Crystal  Symmetry  System  Theory  Remark  Result  measured
SnSi3CGe3  Pm  +1% biaxial strain in the (001) plane  DFT (PBEsol)  -  average volume per atom 20 Å³ per atom  -
alpha-Ti  -  +2.4% (0001) biaxial strain, out-of-plane dimension fixed  DFT-LDA  without LO-TO splitting  ω_max(Γ) 199 cm⁻¹  -
CuV₂Si₄  #63  -  DFT (PBE)  -  ΔE_f -0.3 eV per atom  -
ZrHgN₂  #166  -  MACE-MPA-0 (machine-learned potential)  -  average volume per atom 14 Å³ per atom  -
In2PAs  P3m1  -  HSE06 hybrid DFT  -  calculated E_g^dir 0.396 eV  -
CoRu  #166  -  DFT (PBE)  -  net magnetic moment μ 0.0 Bohr magnetons per atom  -
CaSbBr  Fdd2  -  DFT (PBEsol)  -  ΔE_f -0.9 eV per atom  -
TiHfPb₂O₆  #99  -  DFT (PBEsol)  -  harmonic average of the effective mass of holes over crystal directions 0.537 m_e  -
AlGa₂InO₆  #146  (0001) plane strained biaxially by -0.75%  DFT (PBE)  -  lattice strain perpendicular to the (0001) planes 0.509 %  -
ordered Sc₀.₅Al₀.₅N  #33  -  MACE-MPA-0 (machine-learned potential)  -  total energy with respect to the C2/m structure -65.83 meV per atom  -
Si₂N₂O  #36  -  MACE-MPA-0+D3(BJ) (machine-learned potential)  -  average volume per atom 12 Å³ per atom  volume 11.76 Å³/atom (diffraction)
Ti₂HfBa₃O₉  #25  -  DFT (PBE)  -  average volume per atom 14 Å³ per atom  -
In₂CuAg₅  #25  shear strain of +3.6% between the [100] and [001] directions  DFT-LDA  -  density of electronic states g(E) within roughly 0.2 eV on either side of the Fermi level 0.333 states/eV per atom  -
Ni₃Sb  #221  -  DFT (PBEsol)  -  lowest q = 0 optical phonon frequency ν_opt (minus sign if imaginary) 149.4 cm⁻¹  -
In₂Fe₃  #166  (0001) plane strained biaxially by -0.5%  PET-OMat-S (machine-learned potential)  -  E_strain 0.549 meV per atom; ⟨σ_∥⟩ (tension positive) -1.115 GPa  -
CrNbZrN₃  #44  (001) plane strained biaxially by -0.75%  DFT (PBEsol)  -  average volume per atom 10 Å³ per atom  -